BiSb₃P₄S₄ (P1, #1) by r2SCAN+D4 (remark: doubtful: it includes the strain energy of another functional's geometry) => energy of formation -0.09 eV/atom
YTiGe (P4/nmm, #129) by r2SCAN+SOC => density of states within about 0.4 eV of the Fermi level 0.922 states/eV per atom
BeZn₄SSe₄ (R3m, #160) by optB86b-vdW (remark: doubtful: it includes the strain energy of another functional's geometry) => energy of formation -0.73 eV/atom
MgCdZn2Te4 (P-4m2) by mBJ => mean electron mass 0.18 m_e
MgO (P42/mnm), -1.5% uniaxial strain along [110] by DFT-r2SCAN => energy relative to the unstrained cell 1.418 meV/atom, uniaxial stress, positive in tension -2.126 GPa
Zn₂GaPN₄ (I-4, #82) by M06-SX => calculated band gap 4.27 eV
tantalum diselenide (R-3m, #166) by optPBE-vdW => density of states within about 0.2 eV of the Fermi level 0.582 states/eV per atom, mean Fermi velocity 4.596 10⁵ m/s
Ta₄GeP₃ (C2, #5) by DFT-PBEsol => energy of formation -0.78 eV/atom
Pt₂B (P6₃/mmc, #194) by PET-OMat-S (machine-learned potential) => lowest optical phonon at the zone centre (negative if imaginary) 20.94 cm⁻¹
TiRh (Cmcm, #63) by DFT-HSE06 => volume 14.6 Å³/atom; vs experimental value: TiRh (P4/mmm): volume 14.60 Å³/atom (diffraction)
Ni2SiO4 (Fd-3m), +3% biaxial strain in the (111) plane, other dimensions held by DFT-HSE06 => mean distance to the nearest neighbour 1.797 Å, shortest distance from Si to its first shell of neighbours 1.674 Å, longest distance from Si to its first shell of neighbours 1.677 Å
LiHg₂TlS₄ (I-42m, #121) by DFT-r2SCAN => mean electron mass 0.13 m_e
α-quartz silica (P3₂21, #154), at 4.5 GPa by HSE06+BSE => binding energy of the lowest direct exciton 1.046 eV, refractive index at 589 nm with excitons 1.639; vs experimental value: SiO2 (quartz, P3121) at ambient pressure: refractive index 1.544 (optical frequencies); SiO2 (α-quartz, P3121) at ambient pressure: exciton binding energy 0.6 eV (single crystal, approximate, absorption edge minus first exciton peak)
GeSc₂STe₃ (R3m, #160), under biaxial strain of -0.5% in the (0001) plane by rev-vdW-DF2 => density of states within about 0.2 eV of the Fermi level 0.266 states/eV per atom
BaLa2O3 (P-3m1) by MACE-MPA-0 (machine-learned potential) => lowest optical phonon at the zone centre (negative if imaginary) 69.00 cm⁻¹
SrPbSeO₆ (P312, #149) by DFT-PBEsol => lowest optical phonon at the zone centre (negative if imaginary) 77.60 cm⁻¹, mean electronic relative permittivity 4.197, long-wavelength refractive index (mean over directions) 2.049, birefringence (extraordinary less ordinary index) -0.350
cobalt monosilicide (Pnma, #62) by MS1 => calculated band gap 0.00 eV
BaCuGa (P-6m2, #187), lattice parameters set to BaPdGa values by SevenNet-l3i5 (machine-learned potential) => lowest optical phonon at the zone centre (negative if imaginary) 70.99 cm⁻¹
InGaAl₂N₄ (C2/m, #12), at 8 GPa by DFT-PBEsol (remark: without LO-TO splitting) => top optical phonon 709 cm-1
Ta4N3 (I4/mmm), +2.4% uniaxial strain along [001], other dimensions held by DFT-HSE06 => density of states within about 0.2 eV of the Fermi level 0.229 states/eV per atom, energy relative to the unstrained cell 12.98 meV/atom, uniaxial stress, positive in tension 14.04 GPa
La₂PtAl₃ (R-3m, #166), at 0.5 GPa by DFT-HSE06 => density of states within about 0.2 eV of the Fermi level 0.430 states/eV per atom
LaY₂F₃At₆ (Cm, #8) by r2SCAN+D3(BJ) => volume 30.9 Å³/atom
Ca₂SCl₂ (P-3m1, #164) by r2SCAN+D3(BJ) => energy of formation -2.67 eV/atom
Ca₃GeF₂ (Cmcm, #63) by DFT-r2SCAN => lowest optical phonon at the zone centre (negative if imaginary) 63.40 cm⁻¹, mean electronic relative permittivity 8.794, long-wavelength refractive index (mean over directions) 2.966
HfTaAg (P4/nmm, #129) by DFT-PBEsol => energy of formation -0.07 eV/atom
InGa3As4 (P-43m) by DFT-PBEsol => volume 24.0 Å³/atom
Li₂BeSi (F-43m, #216) by PET-OMAD-S (machine-learned potential) => bulk modulus 65 GPa
HfPdAgCd (F-43m) by vdW-DF-cx => density of states within about 0.2 eV of the Fermi level 0.643 states/eV per atom, mean Fermi velocity 4.643 10⁵ m/s
Ta₂W₂Re (I4mm, #107) by PET-OMAD-S (machine-learned potential) => bulk modulus 257 GPa
CsPbTlCl₆ (P312, #149), under biaxial strain of +1% in the (11-20) plane by DFT-PBEsol => mean electronic relative permittivity 3.048, long-wavelength refractive index (mean over directions) 1.746
FeHCl₆ (C2/m, #12), at 2 GPa by r2SCAN+rVV10 => net moment 0.00 μB/atom
Ti₄Co₇Ni (P2/m, #10), at 20 GPa by optB88-vdW => volume 11.2 Å³/atom